| compound | symmetry | case | expt. | functional | theoretical lowest direct band-gap energy E_dir [eV] |
|---|---|---|---|---|---|
| monoclinic Li2CO3 | - | - | optical gap = 7.5 eV (roughly, between 7.1 and 7.6 eV by the onset's assumed shape, at 295 K, by reflection electron energy loss spectroscopy) | HSE06@PBE | 7.385 |
| stishovite (SiO2) | P42/mnm | (110) surface, 5.9 Å film | bulk SiO2 (P42/mnm): optical gap = 8.75 eV (single crystal, 290 K, optical absorption threshold) | HSE06@PBE | 6.208 |
| (11-20)-oriented AlInAsSb surface | R3m, no. 160 | 8.8 Å film | - | PBEsol | 0.904 |
| MgO | Fm-3m | - | band gap = 7.67 eV (rocksalt, direct) | SCAN | 5.258 |
| (0001)-oriented β-Ge3N4 surface | - | 6.2 Å film | - | HSE06@PBE | 2.185 |
| KO3Br | R3m, no. 160 | - | - | HSE06 | 5.186 |
| (11-20)-oriented Al2PAs surface | R3m, no. 160 | 7.9 Å film | - | PBE | 1.569 |
| 2H-MoTe2 | P63/mmc | sheet, 1 layer | bulk MoTe2 (P63/mmc): smallest direct gap = 1.03 eV (room-temperature photoluminescence) | LDA (VWN) | 1.129 |
| LiNbO3-type TaLiO3 | - | - | smallest direct gap = 4.9 eV (298 K) | PBE | 3.842 |
| (11-20)-oriented ZnCdSSe surface | P3m1, no. 156 | 8.2 Å film | Cd0.5Zn0.5S0.5Se0.5 (wurtzite, P63mc): band gap = 2.43 eV (film, 300 K, optical transmission) | PBE | 1.905 |
| HfSSe | P-3m1, no. 164 | two-dimensional (2D) nanosheet, 3 layers | - | LDA (VWN) | 1.392 |
| MoTe4Br | P-1, no. 2 | two-dimensional (2D) nanosheet, 2 layers | - | r2SCAN+D3(BJ) | 1.165 |
| AlN | F-43m | (110) surface, 9.3 Å film | AlN (F-43m): smallest direct gap = 5.93 eV (film, spectroscopic ellipsometry) | HSE06@PBE | 4.213 |
| HfSiO4 | Cmmm, no. 65 | - | - | HSE06@PBE | 3.662 |
| In2Te5 | Cmc2_1, no. 36 | - | - | PBEsol+D3 | 0.902 |
| GeSi2 | C2/c | (001) surface, 9.7 Å film, hydrogen-capped | - | BLYP | 0.991 |
| (110)-oriented chalcopyrite GaAgS2 surface | I-42d, no. 122 | 8.0 Å film | bulk GaAgS2 (I-42d): band gap = 2.56 eV | HSE06@PBE | 2.901 |
| (100)-oriented ZrSiO4 surface | I-4m2, no. 119 | 7.4 Å film | - | HSE06@PBE | 5.349 |
| (010)-oriented GeSiN2O surface | Cm, no. 8 | 8.9 Å film | - | HSEsol | 3.453 |
| BN | P-6m2, no. 187 | two-dimensional (2D) nanosheet, 3 layers | BN (hexagonal (h-BN), P63/mmc): smallest direct gap = 6.45 eV (film, doped, 300 K, photocurrent excitation spectroscopy) | HSE06 | 5.930 |
| (100)-oriented Na2CsBO3 surface | Pmmn, no. 59 | 5.9 Å film | - | HSE06@PBE | 3.321 |
| (11-20)-oriented Al5As4Sb surface | R3m, no. 160 | 8.2 Å film | - | HSE06 | 1.890 |
| 10H-PbI2 | - | two-dimensional (2D) nanosheet, 2 layers | PbI2 (R-3m): band gap = 2.8 eV (film, 2 layers, scanning tunnelling spectroscopy) | PBE+D3(BJ) | 2.466 |
| (100)-oriented Al3PAs2 surface | I-4m2, no. 119 | 5.9 Å film | - | r²SCAN | 0.789 |
| (11-20)-oriented delafossite AlAuO2 surface | R-3m, no. 166 | 4.3 Å film | - | PBEsol | 0.819 |
| CaMg2Cl6 | C2/m, no. 12 | - | - | PBE+D3(BJ) | 5.089 |
| AlGa2In2As5 | R3m, no. 160 | - | - | HSEsol | 0.489 |
| (11-20)-oriented YSeH surface | P-6m2, no. 187 | 9.5 Å film | - | HSE06@PBE | 2.524 |
| (110)-oriented AlInN2 surface | I-42d, no. 122 | 6.6 Å film | Al0.5In0.5N (alloy, wurtzite, P63mc): optical gap = 2.56 eV (film, sputtered on sapphire, degenerate n-type 10^20-10^21 cm-3, Burstein-Moss shifted) | PBE+rVV10L | 1.289 |
| Ca2PbF6 | P-3m1 | (10-10) surface, 13.9 Å film | - | RPBE | 5.007 |
| CdCl2 | R-3m, no. 166 | - | band gap = 6.4 eV (single crystal, near-normal-incidence reflectance) | HSE06@PBE | 4.985 |
| MoWSe4 | C2/m, no. 12 | - | MoWSe4 (alloy, P63/mmc): smallest direct gap = 1.6 eV (80 K, reflectance) | HSE06 | 1.693 |